cubic BaF2 in Fm-3m, no. 225, on the lattice of PbF2 | GLLB-SC | effective mass of electrons: 1.25 m_e
rhombohedral NVW in R3m, no. 160 | DFT (LDA) | average DOS within approximately ±0.2 eV of the Fermi level: 0.614 states/eV per atom | mean Fermi velocity ⟨vF⟩: 3.522 10⁵ m/s
cubic KO3Ta in Pm-3m, no. 221 | DFT (PBEsol) | lowest optical phonon frequency at Γ (imaginary shown as negative): 76.69 cm-1
tetragonal Al2AsSb in P-4m2, no. 115, +1.5% biaxial strain in the (001) plane | PBE+D3(BJ) | volume: 26 Å3/atom
trigonal AlGaInN3 in P3m1, no. 156, -1.6% biaxial strain in the (0001) plane | DFT (PBEsol) | shear sound speed (polycrystalline): 3.757 km/s | θD^el: 545.3 K
AlB2-type B2Nb | LDA (VWN)+SOC | average DOS within approximately ±0.2 eV of the Fermi level: 0.343 states/eV per atom | mean Fermi velocity ⟨vF⟩: 8.189 10⁵ m/s
cubic Cu in Fm-3m, no. 225 | EAM (force field) | volume: 12 Å3/atom [measured: volume 11.49 Å³/atom (180 K, diffraction)]
trigonal C3Nb2Ta in P-3m1, no. 164 | DFT (PBEsol) | volume: 11 Å3/atom
zinc-blende CdS | DFT (PBE) | formation enthalpy: -0.7 eV atom⁻¹ [measured: formation enthalpy -148 kJ/mol, or -0.765 eV per atom (give or take 0.022, at 298 K, by oxide melt solution calorimetry)]
pyrite-type RhSe2 | DFT (PBE) | volume: 19 Å3/atom [measured: volume 17.84 Å³/atom (diffraction)]
tetragonal BrClPb in P4/nmm, no. 129 | GLLB-SC | orientationally averaged effective hole mass (harmonic average): 0.767 m_e
tetragonal AgTi2 in I4/mmm, no. 139 | DFT (r2SCAN) | electron-phonon resistivity at 300 K: 22 micro-ohm cm